Simulation summary

PET-OMat-S+D3(BJ) (machine-learned potential) gives Sn<sub>3</sub>GeS<sub>2</sub>Se<sub>6</sub> (P-3m1) (+1.6% biaxial strain in the (0001) plane) a V/N of 23.6 Å³/atom. SevenNet-l3i5 (machine-learned potential) predicts that Heusler Co<sub>2</sub>MnGa (+1.5% uniaxial strain along [110]) has a V/N of 11.7 Å³/atom. PBE+D3(BJ) predicts that GeSSe (P-3m1) has a V/N of 20.8 Å³/atom. PBEsol gives ScBiIn2O6 (P-3m1) a V/N of 14.0 Å³/atom. LDA gives beta-stannous selenide (-1% uniaxial strain along [100]) a V/N of 25.4 Å³/atom. Measurements on unstrained SnSe (Fm-3m) find a volume of 27.27 Å³/atom (diffraction). MACE-MPA-0 (machine-learned potential) gives the indium lithium oxide In<sub>3</sub>Li<sub>5</sub>O<sub>4</sub> (C2/m) a V/N of 14.3 Å³/atom. SevenNet-0+D3(BJ) (machine-learned potential) predicts that GeSi<sub>2</sub>O<sub>6</sub> (C222) (at 4 GPa) has a V/N of 14.2 Å³/atom. PBE+D3(BJ) gives calcite lutetium orthoborate a V/N of 11.4 Å³/atom. Measurements on it find a volume of 11.31 Å³/atom (diffraction). PBEsol gives ScGaO3 (R-3) (R-3 order with 25% unlike pairs) a V/N of 10.6 Å³/atom. revPBE gives columbite-type tin(IV) oxide a V/N of 12.9 Å³/atom. Experimentally, SnO2 (P42/mnm) has a volume of 11.92 Å³/atom (diffraction). MACE-MPA-0+D3(BJ) (machine-learned potential) gives ZrSSe (P3m1) a V/N of 23.4 Å³/atom. PBE gives hcp Ta (P63/mmc) a V/N of 18.7 Å³/atom. When Ta (P-421m) is measured, the volume is 18.41 Å³/atom (diffraction). PBE+U gives the barium chromium oxide Ba<sub>3</sub>Cr<sub>4</sub>O<sub>9</sub> (R-3) a V/N of 13.3 Å³/atom. PET-OMat-S (machine-learned potential) gives Ga<sub>4</sub>PBiSb<sub>2</sub> (I-4) a V/N of 28.3 Å³/atom. PBE predicts that MgCd<sub>2</sub>SSe<sub>2</sub> (Imm2) has a V/N of 27.4 Å³/atom. SevenNet-0 (machine-learned potential) predicts that Na<sub>2</sub>Li<sub>2</sub>TeSe (R3m) has a V/N of 25.6 Å³/atom.